Calculated properties

CuAl in P4/mmm
functional: HSE03
computed band gap: 0.0 eV
lab value: CuAl (body-centered orthorhombic): band gap = 0 eV (metallic, no gap)

chalcopyrite AGS in I-42d, -1.5% isotropic strain within the (110) plane
functional: DD-r2SCANH
computed band gap: 2.6 eV
lab value: unstrained AgGaS2 (I-42d): band gap = 2.73 eV

layered hexagonal MgMoN2, +1% [0001] uniaxial strain
functional: DD-r2SCANH
computed band gap: 1.4 eV

Nb2SiP in P4mm
functional: r2SCAN+D3(BJ)-ATM
computed band gap: 0.0 eV

cadmium gallium oxide in P-42m, +2.4% isotropic strain within the (001) plane
functional: hybrid DFT (HSE06)
computed band gap: 3.1 eV
lab value: unstrained CdGa2O4 (Fd-3m): band gap = 3.5 eV (powder, diffuse reflectance)

Y2RuSi in P4/mmm
functional: OFR2
computed band gap: 0.0 eV

lanthanum orthotantalate in I41/a, at a pressure of 1.5 GPa
functional: vdW-DF3-opt1
computed band gap: 4.6 eV

MgAs2 in I4122, at a pressure of 4 GPa
functional: hybrid DFT (HSE06)
computed band gap: 1.6 eV

Y2Ni2Te in P-6m2
functional: LDA (VWN)
computed band gap: 0.0 eV

HfIrBi in F-43m, in the HfCoBi lattice
functional: r2SCAN+rVV10
computed band gap: 1.0 eV

Rb2SeCl4IBr in I4mm, under biaxial strain of +2.4% in the (110) plane, other dimensions fixed
functional: DFT (r2SCAN)
computed band gap: 2.1 eV

CuC4N3 in Ima2, in the AgC4N3 lattice
functional: sX-LDA
computed band gap: 4.4 eV

LuHBr2 in P63/mmc
functional: HSE06+D3(BJ)
computed band gap: 4.6 eV

Zr5Sn in Cmmm
functional: r2SCAN+SOC
computed band gap: 0.0 eV

ordered Mg0.5Cd0.25Zn0.25Se in P-4m2, under biaxial strain of +2% in the (110) plane, other dimensions fixed
functional: r2SCANh
computed band gap: 2.6 eV

In3AlPAs3 in Cm
functional: hybrid DFT (HSE06)
computed band gap: 1.0 eV